Computed values

At the GW (G0W0@r2SCAN) level, monoclinic Be3Hg2Se3Te2 (space group Cm, #8) (-1% uniaxial strain parallel to [010]) shows a computed band gap of 1.37 eV.
According to r²SCAN, monoclinic OsV10 (space group C2/m, #12) has a volume of 13.2 Å³ per atom.
At the GGA-PBEsol level, tetragonal Ga3Np (space group P4/mmm, #123) (uniaxial strain ∥ [110]: +2.25%, transverse dimensions constant) (remark: not the ground state) shows a density of states within about 0.4 eV of the Fermi level of 1.740 states/eV per atom, a largest spin moment on one atom of 3.353 μB, an energy relative to the unstrained cell of 4.687 meV/atom and a uniaxial stress, positive in tension of 3.482 GPa. In experiments on unstrained Ga3Np (Pm-3m), the ordered moment is 1.5 μB (for Np, Mössbauer spectroscopy).
At the rev-vdW-DF2 level, monoclinic C2H4O2SSe (space group Pc, #7) (at 4.5 GPa) shows an electron effective mass of 0.85 electron masses.
At the r²SCAN level, cubic Ga6Ca4O12S (space group I-43m, #217) shows a computed band gap of 3.37 eV.
According to r²SCAN, rhombohedral Be2Hg3Se3Te2 (space group R3m, #160) (at 4 GPa) has a volume of 22.0 Å³ per atom.
At the LDA level, monoclinic C2H8N2 (space group P2_1/c, #14) (at 2 GPa) shows a hole mass (harmonic mean over directions) of 0.903 m_e.
According to GGA-PBEsol, tetragonal ZnAu6Nb (space group P4/mmm, #123) (remark: without LO-TO splitting) has a highest zone-center phonon of 162 cm⁻¹.
According to GGA-PBEsol, orthorhombic RhPdBaGe2 (space group F222, #22) has a volume of 21.1 Å³ per atom.
According to r²SCAN, tetragonal Pd6CrHf (space group P4/mmm, #123) has a formation energy of -0.53 eV per atom.
According to MS0, Ga4N3P (space group R3m) has a density of states within about 0.2 eV of the Fermi level of 0.051 states/eV per atom.
According to GGA-PBEsol, tetragonal Al3Co2Fe2Si (space group P4/mmm, #123) (uniaxial strain ∥ [001]: +2%, transverse dimensions constant) has a mean distance to the nearest neighbour of 2.417 Å, a shortest distance from Fe to its first shell of neighbours of 2.436 Å and a longest distance from Fe to its first shell of neighbours of 2.472 Å.